First-principles data

We ran DFT (PBE) on Cu3Au-type Ni₃Pt and found that its D_calc is 12.62 g/cm^3, its average nearest-neighbor distance ⟨d_NN⟩ is 2.585 Å, its a-axis length is 3.655 Å and its average Pt-site bond length (12 nearest neighbors) is 2.585 Å. Experimentally, it has a = 3.67 Å (cP4).
We ran SevenNet-l3i5 (machine-learned potential) on FePtNi₆ (#123) and found that its lowest optical phonon frequency at Γ (imaginary shown as negative) is 105.2 1/cm.
When beta-PdZn (#123) (+1.6% uniaxial strain along [001], other dimensions held) is calculated with PET-MAD-S 1.6 (machine-learned potential), the lowest optical phonon frequency at Γ (imaginary shown as negative) is 168.9 1/cm.
When IrAl₅ (#167) (+1.6% biaxial strain in the (0001) plane, other dimensions held) is calculated with RPBE, the DOS within ~0.4 eV of E_F is 0.450 states/eV per atom, the total energy per atom referenced to zero strain is 7.770 meV atom⁻¹ and the mean in-plane normal stress in the tension-positive convention is 4.781 GPa.
When NiCuAl₂ (#123) (+3% uniaxial strain along [001], other dimensions held) is calculated with DFT (PBE), the calculated bandgap energy is 0.00 eV.
We ran r2SCAN meta-GGA on Sr₂CdCr₂O₇ (#15) and found that its maximum local spin moment is 1.870 μB.
When tetragonal BaO₂ (#139) is calculated with DFT (PBE), the mean atomic volume is 17.0 Å³/atom. As measured, it has a volume of 16.52 Å³/atom (diffraction).
When LiIn₃ (#221) (on the lattice of YIn3) is calculated with DFT (PBEsol), the average nearest-neighbor distance ⟨d_NN⟩ is 3.229 Å and the average Li-site bond length (12 nearest neighbors) is 3.229 Å.
When NaCl-type CaSe is calculated with DFT (PBE), the mean electronic dielectric constant ε_∞ is 5.619, the polarization-averaged long-wavelength refractive index is 2.370 and the n_e − n_o is 0.000. In experiments on CaSe (Fm-3m), the electronic permittivity is 5.1 (rock-salt) and the refractive index is 2.274 (B1, at 589 nm).
When Sb2SeTe2 (R3m) is calculated with GW (G₀W₀@PBE), the calculated bandgap energy is 0.22 eV. In the lab, Sb2SeTe2 (alloy, R-3m) shows a band gap of 0.42 eV (98 K, FTIR).
When Hg₂O (#224) is calculated with DFT-LDA, the mean atomic volume is 21.8 Å³/atom.
When SnSiGe₂O₈ (#2) (-0.5% biaxial strain in the (001) plane) is calculated with MS2, the m_h* (harmonic average over directions) is 1.358 mₑ, the total energy per atom referenced to zero strain is 0.643 meV atom⁻¹ and the mean in-plane normal stress in the tension-positive convention is -2.182 GPa.